Within PET-OMAD-S (machine-learned potential), PtPd2Bi3 (R-3c) is found to have a volume of 22.2 Å³/atom. monoclinic HfGeZrTiO$_8$ (P2, no. 3) was studied in PBEsol+U, where its volume equals 12.5 Å³/atom. Mn2ZnAl (P4/mmm) was studied in DFT-PBEsol, where its volume equals 12.8 Å³/atom. ZB indium arsenide was studied in PET-MAD-S 1.6 (machine-learned potential), where its volume equals 28.4 Å³/atom. Experimentally, InAs (F-43m) has a volume of 27.79 Å³/atom (diffraction). rhombohedral gallium(III) sulfide (R$\bar{3}$, no. 148) was studied in DFT-r2SCAN, where its volume equals 18.7 Å³/atom. Experimentally, Ga2S3 (Cc) has a volume of 21.34 Å³/atom (294 K, diffraction). Within PBE+D3(BJ), rhombohedral BiSbSe$_3$ (R3m, no. 160) is found to have a volume of 27.1 Å³/atom. monoclinic PdNi$_3$Ge$_2$Si$_2$ (Pm, no. 6) was studied in PET-OMat-S (machine-learned potential), where its volume equals 13.6 Å³/atom. orthorhombic ordered Rb$_{0.5}$Na$_{0.5}$O (Pmmn, no. 59) was studied in DFT-r2SCAN, where its volume equals 17.3 Å³/atom. hexagonal tungsten dioxide (P6$_3$/mmc, no. 194) was studied in PET-OMAD-S+D3(BJ) (machine-learned potential), where its volume equals 11.4 Å³/atom. As measured, WO2 (P21/c) has a volume of 11.09 Å³/atom (diffraction). rhombohedral BaSrF$_2$I$_2$ (R$\bar{3}$m, no. 166) was studied in DFT-PBEsol, where its volume equals 31.6 Å³/atom. Within PET-OMat-S (machine-learned potential), B1 lithium chloride is found to have a volume of 17.0 Å³/atom. In the lab, LiCl (Fm-3m) shows a volume of 17.00 Å³/atom (diffraction). Within DFT-PBEsol, PtCuO2 (Pmna) is found to have a volume of 11.7 Å³/atom.